crystal	symmetry	system	theory	remark	computed energy gap [eV]	measured
thortveitite-type In2Si2O7	-	under an applied pressure of 3 GPa	DFT (r2SCAN)	-	3.71	-
CsInP2S6	Imm2	-	GW (G0W0@PBE)	-	2.71	-
SnS2	I-42d	-	hybrid DFT (HSE06)	-	2.90	SnS2 (P-3m1): band gap 2.31 eV
PtNiCu2Al4	Pmmm	+2% biaxial strain in the (001) plane	DFT (PBE)	-	0.00	-
SiGe3C4	P-43m	-	GW (G0W0@PBE)	-	2.41	-
LiPF6	R-3	+3% isotropic strain within the (0001) plane	HSE06@PBE	-	9.92	-
RuCrCN	P63mc	-	DFT-LDA	-	0.00	-
TaNb3P4	P1	-	DFT (PBE)	-	0.00	-
Ga5AlAs6	Cm	+1.5% biaxial (001) strain at constant perpendicular cell length	DFT (PBE)	doubtful: the gap is so narrow that the bands may be crossed or inverted	0.12	-
SnBi2Te4	-	sheet	HSE06@PBE	-	0.96	-
Ba2SnTiO6	P4/mmm	-	r2SCAN+rVV10	-	2.15	-
BiTaSe4	Cm	-1% isotropic strain within the (100) plane	PBE+D3(BJ)	-	0.00	-
LaH2F	P6/mmm	-1% [11-20] uniaxial strain	HSE06@PBE	-	3.20	-
FeSi-type RuSi	P213	-	AM05	-	0.24	band gap 0.26 eV (electrical transport)
ZrSi7C8	P3m1	-	DFT (PBEsol)	-	0.64	-
PdPtSe2	R3m	-	optB88-vdW	-	0.00	-
Ga2S2Te	I41md	+2.4% biaxial strain in the (001) plane, other dimensions held	HSE06@PBE	-	2.96	-
Y2ScInN4	R3m	-3.6% biaxial strain in the (0001) plane	mBJ	-	1.45	-
cubic K3Sb	Fm-3m	-	HSEsol	-	1.46	band gap 1.4 eV (cubic, p-type photocathode)
orthorhombic ZnSb	Pbca	+1% [100] uniaxial strain	hybrid DFT (HSE06)	-	0.65	unstrained ZnSb (Pbca): band gap 0.56 eV (298 K, from conductivity slope or optical absorption edge, not stated which)
VMoS2Se2	P3m1	+1.5% biaxial (0001) strain at constant perpendicular cell length	PBE+D3(BJ)	-	0.00	-
hexagonal TiB2	-	-	rSCAN	-	0.00	band gap 0 eV (a metal, no gap)
In4TeSeS2	P3m1	-	PBE+D3(BJ)	doubtful: the gap is so narrow that the bands may be crossed or inverted	0.10	-
K2SnBr6	P4/mnc	-	DFT (r2SCAN)	-	2.02	-
AsI3	-	two-dimensional (2D) nanosheet	HSE06@PBE	-	2.92	-
NaNbO3	P4mm	-	WC	-	1.70	NaNbO3 (orthorhombic perovskite, Pbcm): band gap 3.45 eV
SnMgO2	Pm	-	DFT (PBE)	-	1.67	-
Mo2Co	Fm-3m	-	rev-vdW-DF2	-	0.00	-
Li2TaNbO6	P4/m	under an applied pressure of 20 GPa	DFT (PBEsol)	-	2.15	-
NaBiV2O7	C2	-	DFT (PBEsol)	-	2.30	-
bcc Mo	-	under an applied pressure of 1.5 GPa	PW91+SOC	-	0.00	Mo (Im-3m) at ambient pressure: band gap 0 eV (a metal, no gap)
GaAlSb2	Cm	-	PBE0@PBE	-	1.47	-